Computed values

orthorhombic Zr2SSeTe2 (Pmm2) / r²SCAN / reflectance at 589 nm: 36.77 % / refractive index at 589 nm: 3.452 / extinction coefficient at 589 nm: 1.420 / refractive index at 193 nm: 1.662 / extinction coefficient at 193 nm: 1.464
tetragonal intermetallic TaW5Mo4 (P4/mmm), under biaxial strain of +1.5% in the (001) plane / r²SCAN / reflectance at 589 nm: 57.65 % / refractive index at 589 nm: 3.758 / extinction coefficient at 589 nm: 3.586 / refractive index at 193 nm: 1.178 / extinction coefficient at 193 nm: 3.276
hexagonal scandium bismuth phosphide (Sc6Bi2P) (P-62m) / r²SCAN / reflectance at 589 nm: 41.36 % / refractive index at 589 nm: 2.340 / extinction coefficient at 589 nm: 2.192 / refractive index at 193 nm: 1.164 / extinction coefficient at 193 nm: 2.242
tetragonal lanthanum bismuth aluminum oxide (La2BiAlO6) (I4/m) / r²SCAN / reflectance at 589 nm: 16.65 % / refractive index at 589 nm: 2.379 / extinction coefficient at 589 nm: 0.000 / refractive index at 193 nm: 2.436 / extinction coefficient at 193 nm: 1.202
PbSnO2 (Pmmn), on the lattice of BaSnO2 / rev-vdW-DF2 / reflectance at 589 nm: 18.95 % / refractive index at 589 nm: 2.447 / extinction coefficient at 589 nm: 0.442 / refractive index at 193 nm: 1.767 / extinction coefficient at 193 nm: 1.589
Ba3In2O6 (I4/mmm) / HSE / reflectance at 589 nm: 11.88 % / refractive index at 589 nm: 2.052 / extinction coefficient at 589 nm: 0.000 / refractive index at 193 nm: 2.283 / extinction coefficient at 193 nm: 0.406
1T-PdSe2 (P-3m1) / LAK (remark: doubtful: it relaxed to a cell whose proportions differ from the given one's by over 8%) / reflectance at 589 nm: 54.24 % / refractive index at 589 nm: 3.780 / extinction coefficient at 589 nm: 3.193 / refractive index at 193 nm: 1.434 / extinction coefficient at 193 nm: 0.778
monoclinic Cu2GeS3 (Cm), Imm2 atomic arrangement / r²SCAN / reflectance at 589 nm: 27.93 % / refractive index at 589 nm: 2.948 / extinction coefficient at 589 nm: 0.880 / refractive index at 193 nm: 2.092 / extinction coefficient at 193 nm: 1.395
TiW2Mn (P4/nmm), +1.2% biaxial strain in the (001) plane / r²SCAN / reflectance at 589 nm: 56.50 % / refractive index at 589 nm: 4.109 / extinction coefficient at 589 nm: 3.418 / refractive index at 193 nm: 1.222 / extinction coefficient at 193 nm: 3.026
monoclinic intermetallic Mn2Au5 (C2/m), ferromagnetic / r²SCAN / reflectance at 589 nm: 56.36 % / extinction coefficient at 589 nm: 3.010 / extinction coefficient at 193 nm: 1.661
A7 P (R-3m) / rev-vdW-DF2 / reflectance at 589 nm: 60.77 % / refractive index at 589 nm: 4.545 / extinction coefficient at 589 nm: 3.950 / refractive index at 193 nm: 1.024 / extinction coefficient at 193 nm: 3.048 [lab value: P (I-43m): refractive index = 2.1442 (at 589 nm, isotropic form)]
tetragonal intermetallic Pt4CuAl5 (P4/mmm) / rev-vdW-DF2 (remark: doubtful) / reflectance at 589 nm: 62.45 % / refractive index at 589 nm: 2.102 / extinction coefficient at 589 nm: 3.574
tetragonal intermetallic Au2Ag2Ga (P4/mbm), uniaxial ε_[110] = -3%, ε_⊥ = 0 / r²SCAN / reflectance at 589 nm: 82.35 % / refractive index at 589 nm: 0.923 / extinction coefficient at 589 nm: 4.149 / refractive index at 193 nm: 1.155 / extinction coefficient at 193 nm: 1.424
tetragonal zirconium nickel germanide (ZrNiGe2) (P4/nmm) / r²SCAN / reflectance at 589 nm: 52.73 % / refractive index at 589 nm: 3.051 / extinction coefficient at 589 nm: 3.067 / refractive index at 193 nm: 1.702 / extinction coefficient at 193 nm: 2.317
orthorhombic cadmium tin arsenide (CdSnAs2) (Ama2) / GGA-PBEsol / reflectance at 589 nm: 36.41 % / refractive index at 589 nm: 3.523 / extinction coefficient at 589 nm: 1.305 / refractive index at 193 nm: 0.998 / extinction coefficient at 193 nm: 2.242 [lab value: CdSnAs2 (I-42d): refractive index = 3.7 (experimental value quoted from a compilation)]
orthorhombic silver tin thallium sulfide (AgSnTlS3) (Cmcm), under biaxial strain of +0.8% in the (001) plane / GGA-PBEsol / reflectance at 589 nm: 45.13 % / refractive index at 589 nm: 4.491 / refractive index at 193 nm: 1.365 / extinction coefficient at 193 nm: 1.948
tetragonal Mg2Zr2PdAuIn2 (P-4m2) / r²SCAN+rVV10 / reflectance at 589 nm: 44.74 % / refractive index at 589 nm: 2.806 / extinction coefficient at 589 nm: 2.414 / refractive index at 193 nm: 1.396 / extinction coefficient at 193 nm: 2.584
tetragonal intermetallic Ni3AlGa2 (P4/mmm), 2.5 GPa / GGA-PBEsol / reflectance at 589 nm: 41.08 % / refractive index at 589 nm: 2.724 / extinction coefficient at 589 nm: 2.150 / refractive index at 193 nm: 1.693 / extinction coefficient at 193 nm: 2.832
Lu3ScSb4 (Pm-3m), +3% uniaxial strain along [111], other dimensions held / r²SCAN / reflectance at 589 nm: 41.48 % / refractive index at 589 nm: 3.680 / refractive index at 193 nm: 1.512 / extinction coefficient at 193 nm: 1.936
AuZn5 (Amm2) / GGA-PBEsol / reflectance at 589 nm: 72.08 % / refractive index at 589 nm: 3.357 / extinction coefficient at 589 nm: 5.396 / extinction coefficient at 193 nm: 1.793
tetragonal intermetallic Mo2Al3 (I4/mmm), 3 GPa / GGA-PBEsol / reflectance at 589 nm: 56.23 % / refractive index at 589 nm: 3.038 / extinction coefficient at 589 nm: 3.385 / refractive index at 193 nm: 1.904 / extinction coefficient at 193 nm: 3.019
tetragonal intermetallic Hf2RhHg3 (P4mm) / GGA-PBEsol / reflectance at 589 nm: 51.10 % / extinction coefficient at 589 nm: 2.915 / refractive index at 193 nm: 1.060
trigonal intermetallic Mg6Rh2Pt (P-3m1), under biaxial strain of +2% in the (0001) plane / MS0 / reflectance at 589 nm: 54.44 % / refractive index at 589 nm: 2.280 / extinction coefficient at 589 nm: 3.043 / refractive index at 193 nm: 0.918 / extinction coefficient at 193 nm: 1.586
cubic neodymium gallium oxide (NdGaO3) (Pm-3m) / r²SCAN / reflectance at 589 nm: 14.64 % / refractive index at 589 nm: 2.231 / extinction coefficient at 589 nm: 0.126 / refractive index at 193 nm: 2.624 / extinction coefficient at 193 nm: 0.688